First-principles data

crystal & space group & case & method & result & measured \\
\hline
tetragonal BaCa$_2$Ru$_2$O$_7$ (barium calcium ruthenium oxide) & P4$_2$/mnm & - & r²SCAN+rVV10 & bulk modulus 168 GPa & - \\
monoclinic Pb$_3$Hf$_2$O$_{10}$ (lead hafnium oxide) & P2$_1$/c & - & HSE06 & computed least direct gap 1.11 eV; computed band gap with spin-orbit coupling 1.13 eV & - \\
monoclinic Ta$_2$Te$_3$ (tantalum telluride) & C2/m & (20$\bar{1}$) facet & optB86b-vdW & work function 4.8 eV & - \\
T2-Al$_2$MgC$_2$ & P$\bar{3}$m1 & - & PBEsol & density 2.98 g/cm³ & - \\
tetragonal CaIrGe$_3$ (calcium iridium germanide) & I4mm & - & r2SCAN & energy of formation -0.5 eV per atom & - \\
orthorhombic Ir$_3$RuSrCsSi$_2$As$_2$ & Pmm2 & - & r2SCAN & net moment 0.0 μB per atom & - \\
rhombohedral Ca$_5$Te$_4$S & R$\bar{3}$m & - & HSE06 & computed least direct gap 3.31 eV; computed band gap with spin-orbit coupling 1.90 eV & - \\
La4Be61Si6 & P3 & - & r2SCAN & net moment 0.0 μB per atom & - \\
tetragonal Ac$_4$Bi$_2$O (actinium bismuth oxide) & I4/mmm & - & r2SCAN & shear modulus 25 GPa; Young's modulus 65 GPa & - \\
tetragonal Sn$_4$Hg$_4$Li$_{11}$SbTe$_{20}$ & I$\bar{4}$ & - & r²SCAN+rVV10 & shear modulus 10 GPa; Young's modulus 27 GPa & - \\
cubic Hf$_3$GeO$_8$ & P$\bar{4}$3m & - & r2SCAN & energy of formation -3.3 eV per atom & - \\
NiAs-type BiPt(11$\bar{2}$0) surface & - & sites: 2 & the study of adsorption in the RPA (on RPBE's orbitals and structures) & energy of H on one atom less that at its best other site, in the RPA 0.39 eV; energy of CO on one atom less that at its best other site, in the RPA 0.06 eV & - \\
hexagonal ZrTc$_2$ intermetallic & P6$_3$/mmc & - & r2SCAN & energy of formation -0.4 eV per atom & - \\
trigonal ZrSn$_2$S$_6$ (zirconium tin sulfide) & P$\bar{3}$1m & - & r²SCAN+rVV10 & net moment 0.0 μB per atom & - \\
orthorhombic VZn$_2$O$_4$F & Pmn2$_1$ & - & HSE06 & computed band gap 5.3 eV & - \\
monoclinic Sb$_4$TeSe$_5$ & P2/m & - & r²SCAN+rVV10 & volume 28 Å³ per atom & - \\
monoclinic K$_{19}$BaOC$_8$N$_{16}$F$_3$ & Cm & - & r²SCAN+rVV10 & shear modulus 15 GPa; Young's modulus 39 GPa & - \\
monoclinic CaK$_4$Si$_2$Se$_2$S$_4$ & C2 & - & r2SCAN & hole self-trapping energy 0.38 eV; depth of the self-trapped hole's level 1.05 eV & - \\
tetragonal Pa$_2$N$_3$F & P4$_2$/mcm & start: r²SCAN & GW (G0W0@r²SCAN) & computed band gap 2.8 eV & - \\
tetragonal Nb$_2$La$_2$O$_7$Br$_2$ & P4$_2$/m & - & HSE06 & computed least direct gap 2.99 eV & - \\
Li2CdSnTe4 & I-42m & - & r²SCAN+rVV10 & net moment 0.0 μB per atom & - \\
rhombohedral NiAu$_2$F$_{12}$ (nickel gold fluoride) & R$\bar{3}$ & - & r²SCAN+rVV10 & bulk modulus 29 GPa & - \\
tetragonal GaAlTe$_2$ (gallium aluminum telluride) & I4/mcm & - & r²SCAN+rVV10 & density 5.18 g/cm³; cohesive energy 3.26 eV/atom & - \\
La2WO6 & C2/c & - & r2SCAN & electronic permittivity 4.24; lowest optical vibration at Γ 73 cm⁻¹; highest vibration at Γ, with the longitudinal shift 883 cm⁻¹ & - \\
tetragonal Ni$_{13}$Pd$_2$Al$_4$Si (nickel palladium aluminum silicide) & P4/m & - & r2SCAN & computed band gap 0.0 eV & - \\
cubic Fe$_3$Si (iron silicide) & Fm$\bar{3}$m & - & r2SCAN & volume 11 Å³ per atom & volume 11.34 Å³/atom (diffraction) \\
Y15ThO24 & R-3 & - & r2SCAN & volume 15 Å³ per atom & - \\
CaHf4N6 & P2/m & (001) surface & r2SCAN & ionization potential 1.8 eV & - \\
rhombohedral HfY$_6$N$_6$F$_2$ & R$\bar{3}$m & - & r²SCAN+rVV10 & shear modulus 102 GPa; Young's modulus 248 GPa & - \\
orthorhombic KSCN & - & - & r²SCAN+rVV10 & hole self-trapping energy 0.21 eV; depth of the self-trapped hole's level 0.77 eV & - \\
tetragonal LiNi$_2$Ga$_3$ intermetallic & P4/mmm & (001) facet, spin-unpolarized & r2SCAN & work function 3.2 eV & - \\
Ir2Ga2Ge & Pbcn & no spin & r2SCAN & density 12.81 g/cm³; cohesive energy 5.21 eV/atom; states at Fermi level 0.065 per eV per atom & - \\